Calculated properties

Calculations on tetragonal Mn<sub>2</sub>As with DFT (r2SCAN) yield a magnetic moment of 1.97 μB per atom. Calculations on W substituting for Ti in B2 TiRu (Pm-3m) (25% W) with DFT (r2SCAN) (remark: doubtful) yield a density of states within about 0.4 eV of the Fermi level of 0.755 states/eV per atom. With vdW-DF-cx, we obtain for substitutional Pb (PbSn) in bct Sn (I4/mmm) (6.25% Pb-doped) (remark: doubtful) a density of states within about 0.4 eV of the Fermi level of 0.501 states/eV per atom. With DFT-PBE, we obtain for Al-site Ga (GaAl) in Nb<sub>2</sub>CAl (R-3m) (25% Ga-doped) a density of states within about 0.4 eV of the Fermi level of 0.527 states/eV per atom. With DFT-PBE, we obtain for CdCs<sub>2</sub>F<sub>4</sub> (I4/mmm) an elastic constant C44 of 9.48 GPa, a Poisson's ratio (Hill average) of 0.314, a longitudinal speed of sound in a polycrystal of 3.198 km/s, a transverse speed of sound in a polycrystal of 1.664 km/s and an elastic Debye temperature of 196.9 K. Calculations on ReSTe (F-43m) with DFT (r2SCAN) yield a theoretical smallest direct gap of 0.759 eV. With DFT-PBEsol, we obtain for NbTi<sub>3</sub>Si<sub>8</sub> (Amm2) a lattice constant a of 7.151 Å, a lattice constant b of 3.516 Å and a lattice constant c of 13.45 Å. With MACE-MPA-0 (machine-learned potential), we obtain for Ga<sub>3</sub>AlAs<sub>4</sub> (Cm) a volume of 23.6 Å³ per atom. Calculations on In<sub>3</sub>AlGa<sub>4</sub>O<sub>12</sub> (R3) with DFT (LDA) (remark: doubtful: it includes the strain energy of another functional's geometry) yield an energy of mixing from GaAlO3 and GaInO3 in the R-3 structure of 24.53 meV/atom. Calculations on CrB-type CaSi(100) surface (4.5 Å thick) with DFT-PBEsol yield a density of states within about 0.2 eV of the Fermi level of 1.173 states/eV per atom. With HSE06@PBE, we obtain for antifluorite Li<sub>2</sub>O(111) surface (13.2 Å thick) a theoretical band gap of 4.32 eV. Experimentally, bulk Li2O (Fm-3m) has a band gap of 8.0 eV. With DFT-PBE, we obtain for a (001)-cut slab of TiO<sub>2</sub> (~9 Å thick) an electron affinity of 3.78 eV. Calculations on CoB(010) surface (Pnma) (9.1 Å thick) with MACE-MPA-0 (machine-learned potential) yield a surface energy of 2.61 J/m². Calculations on a (100)-cut slab of AlGaO<sub>3</sub> (about 12 Å thick, orientation given in the ordered crystal's axes, with indium in place of the outermost aluminum) with DFT-PBEsol yield an electron affinity of 4.27 eV. Calculations on NbTaHfC<sub>3</sub>(010) surface (Imm2) (9.0 Å thick) with DFT-PBEsol yield a density of states within about 0.2 eV of the Fermi level of 0.238 states/eV per atom. Calculations on the (110) surface of WMoN2 (I4mm) (6.0 Å film) with DFT-PBE yield a work function of 3.85 eV. With vdW-DF-cx, we obtain for Al<sub>3</sub>Ni(11-20) surface (R-3m) (4.2 Å thick) a theoretical band gap of 0.00 eV. As measured, bulk Al3Ni (Pnma) has a band gap of 0 eV (metallic, no gap). Calculations on β-Sn<sub>3</sub>N<sub>4</sub>(0001) surface (6.9 Å thick) with PET-OMat-S (machine-learned potential) yield a surface energy of 1.28 J/m². With DFT-PBE, we obtain for SnGe (F-43m) a volume of 30.1 Å³ per atom. Calculations on η-Ta<sub>2</sub>N<sub>3</sub>(100) surface (8.2 Å thick) with DFT-PBEsol yield a work function of 4.86 eV. With PET-OMAD-S (machine-learned potential), we obtain for Mg5Cd (C2/m) (remark: without LO-TO splitting) a highest zone-center phonon of 255 cm⁻¹. With optB88-vdW, we obtain for SnWTeSe<sub>3</sub> (C2/m) a formation energy of -0.22 eV per atom. Calculations on bcc Fe (Im-3m) with DFT-PBE yield a magnetic moment of 2.17 μB per atom. Measurements on Fe (Im-3m) find a saturation moment per atom of 2.2 μB (bulk). Calculations on a neutral vacant Ir site (VIr) (next to 10 Ir and 2 Ru) in Ir<sub>6</sub>Ru (C2/m) (Ru-rich case, periodic cell with 28 atoms) with SevenNet-l3i5 (machine-learned potential) yield a formation energy of 1.28 eV.